Simulation summary

Q: What does SCAN+rVV10 give for ZrRuAl2 [F-43m, #216]?
A: The cell volume per atom is 15.7 Å3/atom.

When ZrSi (Cmcm) is measured, the volume is 17.49 Å³/atom (diffraction).
Task: estimate the r²SCAN result for ZrSi (zirconium monosilicide) [Fm-3m, #225].
Answer: cell volume per atom 19.7 Å3/atom

Q: What does GGA-PBEsol give for Rh2Ni2Mg3In [Fmmm, #69] (under biaxial strain of +1.5% in the (100) plane)?
A: The cell volume per atom is 14.7 Å3/atom.

Task: estimate the r²SCAN result for ordered Cd0.25Zn0.75Se0.25Te0.5S0.25 [Pm, #6].
Answer: cell volume per atom 26.2 Å3/atom

Measurements on unstrained YInO3 (P63cm) find a volume of 13.86 Å³/atom (diffraction).
Task: estimate the r²SCAN result for orthorhombic yttrium indium oxide (under biaxial strain of -1.5% in the (001) plane).
Answer: cell volume per atom 12.7 Å3/atom

Task: estimate the GGA-PBEsol result for LuPt3B [P4mm].
Answer: cell volume per atom 15.2 Å3/atom

Task: estimate the LDA result for BaGe2Si2 [P-3m1, #164].
Answer: cell volume per atom 23.2 Å3/atom

Q: What does SOGGA11 give for BaCuGe3 [Fmm2, #42]?
A: The cell volume per atom is 22.1 Å3/atom.

Q: What does PET-MAD-S 1.6 (machine-learned potential) give for Li2AgCl3 [Immm, #71]?
A: The cell volume per atom is 19.2 Å3/atom.

Measurements on unstrained Sn (Fd-3m) find a volume of 34.19 Å³/atom (diffraction).
Task: estimate the LDA result for diamond cubic tin (under biaxial strain of +2.4% in the (001) plane).
Answer: cell volume per atom 34.7 Å3/atom

Q: What does LDA give for ordered Mg0.25Zn0.75Se0.5Te0.5 [P3m1, #156] (P = 8 GPa)?
A: The cell volume per atom is 22.8 Å3/atom.

Task: estimate the revTPSS result for Sr2CaZn3 [P4/mmm, #123].
Answer: cell volume per atom 25.8 Å3/atom

Task: estimate the r2SCAN+D3(BJ)+SOC result for Rh3Sb [P63/mmc, #194].
Answer: cell volume per atom 14.9 Å3/atom

Task: estimate the r2SCAN+SOC result for Y3ScPt4 [P4/mmm].
Answer: cell volume per atom 20.2 Å3/atom

Task: estimate the GGA-PBEsol result for ordered PbS0.4Se0.4Te0.2 [R3m, #160] (-1% strain applied along the [0001] axis).
Answer: cell volume per atom 28.1 Å3/atom

Task: estimate the r²SCAN result for RuPt7 [Fm-3m].
Answer: cell volume per atom 15.1 Å3/atom

Q: What does LDA give for CdSnZn2Te4 [I-4] (+1.5% uniaxial strain along [001])?
A: The cell volume per atom is 31.8 Å3/atom.

Q: What does PET-OMAD-S (machine-learned potential) give for Be2C3 [Pnnm, #58] (+1.2% strain applied along the [010] axis)?
A: The cell volume per atom is 8.0 Å3/atom.

Q: What does GGA-PBEsol give for SrInAlGe2 [P3m1, #156]?
A: The cell volume per atom is 24.4 Å3/atom.

Q: What does r²SCAN give for ordered Ga0.5Al0.5P0.5As0.5 [R3m, #160] (-2% strain applied along the [0001] axis)?
A: The cell volume per atom is 21.3 Å3/atom.

Task: estimate the r2SCAN+SOC result for TiCuAl4 [Cmmm, #65].
Answer: cell volume per atom 18.0 Å3/atom

Task: estimate the PET-OMat-S (machine-learned potential) result for Hf2ZrLiN [P4/mmm, #123].
Answer: cell volume per atom 17.5 Å3/atom

Q: What does AM05+U give for ScGeS [P4/nmm, #129]?
A: The cell volume per atom is 17.7 Å3/atom.

Q: What does HSE06 give for ordered In0.75Al0.25P0.25As0.75 [R3m, #160] (-1.5% strain applied along the [1-100] axis)?
A: The cell volume per atom is 26.1 Å3/atom.